formula & space group & method & mean atomic volume [Å³ per atom] & experiment \\
\hline
AuIn & P4/mmm & DFT-PBE & 21.2 & - \\
ordered Ga0.2Al0.4In0.4Sb & Cm & PET-OMAD-S (machine-learned potential) & 31.0 & - \\
GaAlO3 & R-3c & DFT-PBEsol & 9.2 & - \\
cobalt metastannate & R-3 & SevenNet-0 (machine-learned potential) & 11.8 & - \\
Li4H4SeSO10 & P1 & r2SCAN+D4 & 10.4 & - \\
PdNiGeSi & P21/m & PET-OMat-S (machine-learned potential) & 14.4 & - \\
ordered Ba0.5Sr0.5F2 & P4/nmm & DFT-r2SCAN & 17.9 & - \\
ZrSi2N4 & Fd-3m & GFN1-xTB (tight binding) & 10.3 & - \\
Si3Ge2C3 & Fmm2 & DFT-PBEsol & 13.2 & - \\
AgCuAs2S2 & Pmn21 & DFT-PBE & 22.0 & - \\
SC16 gallium arsenide & - & PET-OMAD-S+D3(BJ) (machine-learned potential) & 20.1 & GaAs (F-43m): volume = 22.59 Å³/atom (diffraction) \\
Sn3Ge4Si2C & Cm & MACE-MPA-0 (machine-learned potential) & 23.3 & - \\
niobium diselenide & P63/mmc & PBE+D3(BJ) & 20.6 & volume = 21.44 Å³/atom (diffraction) \\
AlSiGeTaO8 & I-4m2 & SevenNet-0 (machine-learned potential) & 10.3 & - \\
ordered Sc0.75In0.25N & P-43m & SCAN & 14.7 & - \\
ordered Zn0.25Cd0.75S & P-43m & PBEsol+D3(BJ) & 22.9 & - \\
CdHg3Zn2Te6 & P1 & PET-MAD-S 1.6 (machine-learned potential) & 32.9 & - \\
AlGa2As3 & I-4m2 & DFT-PBE & 23.6 & - \\
thortveitite-type cadmium pyroarsenate & C2/m & PBE+D3 & 14.3 & volume = 13.55 Å³/atom (293 K, diffraction) \\
Sc2O3 & R-3c & PBE+rVV10L & 11.8 & Sc2O3 (Ia-3): volume = 11.92 Å³/atom (diffraction) \\
ordered ZnS0.75Te0.25 & Amm2 & MACE-MPA-0 (machine-learned potential) & 22.4 & - \\
CaLaSn & P63/mmc & DFT-PBE & 31.4 & - \\
Na2SbNbO6 & R-3 & DFT-PBE & 12.1 & - \\
tetragonal YOCl & P4/nmm & DFT-PBE & 17.2 & volume = 16.75 Å³/atom (diffraction) \\